DFT results

Formula, Symmetry, System, Functional, Remark, Maximum zone-center phonon frequency (no LO-TO splitting) [cm^-1], experimental value
Be₆S₅O, "P31m, trigonal", -, PBEsol+D3(BJ), without LO-TO splitting, 701, -
intermetallic Mg₂RuGa, "P6₃/mmc, hexagonal", -, DFT (PBEsol), without LO-TO splitting, 310, -
Ta2CdCl6, C2/m, -, rVV10, without LO-TO splitting, 341, -
LuTaS₄ (lutetium tantalum sulfide), "C2/c, monoclinic", +1% [001] uniaxial strain, r2SCAN meta-GGA, without LO-TO splitting, 437, -
BaLuO6I, P312, +1% biaxial strain in the (0001) plane, DFT (PBEsol), without LO-TO splitting, 662, -
WMoSe₄ (tungsten molybdenum selenide), "Cm, monoclinic", -, optPBE-vdW, without LO-TO splitting, 323, -
SrMg2O3, Immm, -, DFT (PBEsol), without LO-TO splitting, 560, -
Li2O, Fm-3m, "+4.5% uniaxial strain along [001], other dimensions held", BLYP, without LO-TO splitting, 510, "unstrained Li2O (antifluorite, Fm-3m): highest zone-centre phonon = 520 cm⁻¹ (powder, Raman spectroscopy)"
Ti4C, I41/amd, -, DFT (PBEsol), without LO-TO splitting, 570, -
SnZr₃SeTe₇, "Pm, monoclinic", -, r2SCAN+D3(BJ), without LO-TO splitting, 230, -
Cd₅SSe₄, "I4/mmm, tetragonal", -, MACE-MPA-0 (machine-learned potential), without LO-TO splitting, 210, -
GaPV2O8, C2/m, -, SevenNet-l3i5 (machine-learned potential), without LO-TO splitting, 824, -
InGaAlP₃ (indium gallium aluminum phosphide), "Cmc2₁, orthorhombic", -, PET-MAD-S 1.6 (machine-learned potential), without LO-TO splitting, 437, -
BaCuSn3, I4mm, +0.5% biaxial strain in the (100) plane, DFT (PBEsol), without LO-TO splitting, 175, -
Heusler MnCo₂Si, -, -0.5% (001) biaxial strain, r2SCAN meta-GGA, without LO-TO splitting, 331, -
K₂VCl₃F, "Immm, orthorhombic", -, DFT (PBEsol), not the ground state; without LO-TO splitting, 403, -
intermetallic SrPtAl₃, "I4mm, tetragonal", -, HSE06 hybrid DFT, without LO-TO splitting, 310, -
intermetallic Sr₄ZnAu, "P4/mmm, tetragonal", -, DFT (PBEsol), without LO-TO splitting, 123, -
RbNaAg₂Se₂ (rubidium sodium silver selenide), "P-3m1, trigonal", -, DFT (PBEsol), without LO-TO splitting, 171, -
Ga4C3, R-3m, -0.8% biaxial strain in the (0001) plane, DFT (PBEsol), without LO-TO splitting, 671, -
Ga₃Al₃P₂Sb₄, "P3m1, trigonal", -, PET-OMat-S (machine-learned potential), without LO-TO splitting, 404, -
KZrNO₅, "C2/c, monoclinic", -, r2SCAN meta-GGA, without LO-TO splitting, 935, -
intermetallic NiCu₄, "I4/m, tetragonal", lattice fixed to that of PdCu₄, PET-OMat-S (machine-learned potential), without LO-TO splitting, 196, -
BaVNiP₂ (barium vanadium nickel phosphide), "I-4m2, tetragonal", +0.8% (110) biaxial strain, DFT (PBEsol), without LO-TO splitting, 416, -